| formula | space group | case | functional | volume [Å³/atom] | expt. |
|---|---|---|---|---|---|
| VH | Cccm | - | PET-MAD-S 1.6 (machine-learned potential) | 7.9 | - |
| Mg3ZnO4 | P-43m | at 8 GPa | WC | 11.4 | - |
| Ti3CoRh2 | P4/mmm | - | PBEsol | 13.9 | - |
| zinc-blende CdO | - | under 9 GPa pressure | WC | 15.0 | CdO (Fm-3m) at ambient pressure: volume 12.95 Å³/atom (diffraction) |
| Al2 Ge1 O6 Zn1 | No. 146 | - | BLYP | 9.7 | - |
| Cd1 O6 Ru1 Sr2 | No. 12 | - | r2SCAN | 13.4 | - |
| Cu1 Y3 Zn2 | No. 123 | - | HSE06 | 22.5 | - |
| Sc2CH2 | No. 164 | - | r2SCAN+rVV10 | 10.7 | - |
| C1 N1 Zr4 | No. 65 | - | TPSS | 16.6 | - |
| In6 Nb1 Sc4 Ti1 | No. 139 | - | PBEsol | 20.4 | - |
| C54 TiGe2 | No. 70 | under biaxial strain of +1% in the (001) plane | HSE06 | 15.9 | unstrained TiGe2 (Fddd): volume 15.97 Å³/atom (diffraction) |
| Ga1 Ru1 Sr2 | No. 160 | under biaxial strain of +0.75% in the (0001) plane | PET-MAD-S 1.6 (machine-learned potential) | 32.9 | - |
| Ag3As11 | Cm | -1% biaxial strain in the (001) plane | PBEsol | 23.8 | - |
| Al3 Ru2 | No. 139 | under uniaxial strain of -1% in the [100] direction | PBEsol | 13.4 | - |
| Al1 Ga1 Se3 | No. 9 | - | r2SCANh+SOC | 25.3 | - |
| BAl3N2As2 | P3m1 | - | rMS-RPBEl | 15.0 | - |
| Ga2 In1 P3 | No. 119 | under 4 GPa pressure | GAM | 21.5 | - |
| Sb2Se2Te | R-3m | -2% uniaxial strain along [0001] | r2SCAN+D3(BJ) | 28.4 | unstrained Sb2Se2Te (R3m): volume 28.79 Å³/atom (diffraction) |
| ordered Si0.5Ge0.5 | No. 146 | under 2.5 GPa pressure | Tersoff (force field) | 19.0 | - |
| GaAl5P5As | Cm | - | rVV10 | 21.5 | - |
| Be1 Cd2 Mg1 Se1 Te3 | No. 8 | - | r2SCAN | 29.6 | - |
| Ge1 Sb2 Te4 | No. 160 | under uniaxial strain of +1% in the [11-20] direction | rVV10 | 33.4 | - |
| ordered Sn0.25Si0.75O2 | No. 12 | - | LAK | 8.9 | - |
| Ag2 K2 S4 Th1 | No. 12 | under uniaxial strain of -0.8% in the [100] direction | PBEsol | 24.2 | - |